Computed values

We ran Stillinger-Weber (force field) on Hg2Cd3SeTe4 in R3m and found that its volume is 32.6 Å3/atom.
When Na2H16SO12 in P-1 is calculated with DFT (LDA), the effective mass of electrons is 0.52 m_e.
We ran DFT-r2SCAN on PbCu2AgSe4 in I-42m and found that its D(E) averaged from about 0.2 eV below to about 0.2 eV above EF is 0.527 states/eV per atom.
When Pt5Co4 in I4/mmm is calculated with DFT (LDA), the D(E) averaged from about 0.2 eV below to about 0.2 eV above EF is 1.059 states/eV per atom, the spin polarisation of the electronic states near the Fermi level is -33.56 % and the maximum spin magnetic moment on a single atom is 1.767 μ_B.
When Hg2SiSe4 in I-42m is calculated with SG4 (remark: doubtful), the directionally averaged hole effective mass (harmonic mean) is 0.222 m_e.
We ran PET-OMat-S (machine-learned potential) on AlGa2N3 in C222 and found that its G_VRH is 112.1 GPa, its VRH Young's modulus is 277.3 GPa, its ν (Hill average) is 0.236, its Vickers hardness HV from an empirical formula is 16.93 GPa, its longitudinal wave velocity of the polycrystalline aggregate is 8.002 km s⁻¹ and its polycrystalline transverse sound velocity is 4.702 km s⁻¹.
We ran AM05 on Hg5Se4Te in R3m (remark: doubtful: it includes the strain energy of another functional's geometry) and found that its heat of formation is -0.28 eV/atom.
We ran DFT-PBEsol on Ru8Si in I4/mmm (-2.4% uniaxial strain along [110]) and found that its volume is 13.2 Å3/atom.
We ran DFT-HSE06 on chalcopyrite ZnSiAs2 (+2.4% uniaxial strain along [001]) and found that its average transverse strain is -0.737 %.
We ran DFT-r2SCAN on AuScBa2O6 in Fm-3m and found that its heat of formation is -2.35 eV/atom.
We ran SevenNet-l3i5+D3(BJ) (machine-learned potential) on ZrPbIn2O6 in R3 and found that its volume is 14.1 Å3/atom.
We ran DFT-r2SCAN on CrIrBa2O6 in Fm-3m and found that its magnetization M is 0.10 Bohr magnetons per atom.
When LiSe8 in Cm is calculated with LAK (remark: doubtful: the average over energy may be far from the value at the Fermi level itself, and can even change the other way), the D(E) averaged from about 0.2 eV below to about 0.2 eV above EF is 0.251 states/eV per atom.
When chalcopyrite CuBS2 (+3.38% shear strain between [110] and [001]) is calculated with Hartree-Fock, the calculated bandgap is 9.35 eV. Experiment gives CuBS2 (I-42d) an optical gap of 3.61 eV (at an unstated temperature, by diffuse reflectance, on a powder).
When InMn2 in Cmcm is calculated with DFT-r2SCAN (remark: not the ground state; doubtful: it relaxed to a cell whose proportions differ from the given one's by over 8%), the calculated bandgap is 0.00 eV.
We ran DFT (LDA) on Ga3AuSc3Ge2 in P-62m and found that its D(E) averaged from about 0.2 eV below to about 0.2 eV above EF is 0.538 states/eV per atom.
We ran PET-MAD-S 1.6 (machine-learned potential) on Be5Hg3S7Se in P3m1 and found that its volume is 18.6 Å3/atom.
When Ca2SiO4 in I4/mmm (at 16 GPa) is calculated with DFT-PBEsol, the stiffness matrix element C33 is 441.6 GPa, the stiffness matrix element C44 is 110.2 GPa, the ν (Hill average) is 0.269, the longitudinal wave velocity of the polycrystalline aggregate is 9.919 km s⁻¹, the polycrystalline transverse sound velocity is 5.574 km s⁻¹ and the Debye temperature (elastic) is 864.3 K.
When C26H12F2N2O4 in P2_1/c (at 1 GPa) is calculated with rVV10, the volume is 9.4 Å3/atom. Experimentally, C26H12F2N2O4 (P21/c) at ambient pressure has a volume of 10.64 Å³/atom (295 K, diffraction).
When In6Rh4Sc3Zr3 in Amm2 is calculated with DFT-PBEsol, the volume is 19.4 Å3/atom.
When SbH4Br in P4/nmm is calculated with DD-RSH-CAM, the calculated bandgap is 5.26 eV.
When BiCdAsO5 in P-1 (+3% biaxial strain in the (001) plane) is calculated with DFT-r2SCAN, the total energy per atom referenced to zero strain is 7.519 meV per atom and the average in-plane normal stress (+ tensile, − compressive) is 2.839 GPa.
When MgGeTl2In2O8 in Cm is calculated with DFT-HSE06, the calculated direct gap Eg,dir is 2.261 eV.
We ran MS0 on C6H10Cl4N4Pt in P-1 (remark: doubtful) and found that its directionally averaged hole effective mass (harmonic mean) is 5.887 m_e.
When Heusler GaCo2V is calculated with WC, the magnetization M is 0.50 Bohr magnetons per atom. In the lab, GaCo2V (Fm-3m) shows a saturation moment per atom of 0.49 μB.
We ran DFT-PBEsol on TiCaK2Se4 in P-1 (P-1 order) and found that its volume is 26.0 Å3/atom.
When NiLiO2 in C2/c is calculated with AM05 (remark: doubtful: it includes the strain energy of another functional's geometry), the heat of formation is -1.29 eV/atom. As measured, NiLiO2 (R-3m) has a formation enthalpy of -593.2 kJ/mol (powder, 298 K, high-temperature oxide melt drop solution calorimetry).
We ran HSE12 on Si-V (started as P6/mmm) and found that its D(E) averaged from about 0.4 eV below to about 0.4 eV above EF is 0.278 states/eV per atom.
When Sn4Ge3Si3 in Imm2 (-4.5% biaxial strain in the (001) plane) is calculated with DFT (LDA), the volume is 23.9 Å3/atom.
When Rh2SrSiGe in Fmm2 (I4mm order) is calculated with DFT-PBEsol, the volume is 18.0 Å3/atom.
We ran HISS on Bi3CoRh4La2 in P-4m2 (remark: doubtful) and found that its spin polarisation of the electronic states near the Fermi level is 9.11 %.
When ZnCuRhY3Mg3 in P-62c is calculated with PET-OMat-S (machine-learned potential), the polycrystalline transverse sound velocity is 2.210 km s⁻¹ and the Debye temperature (elastic) is 264.8 K.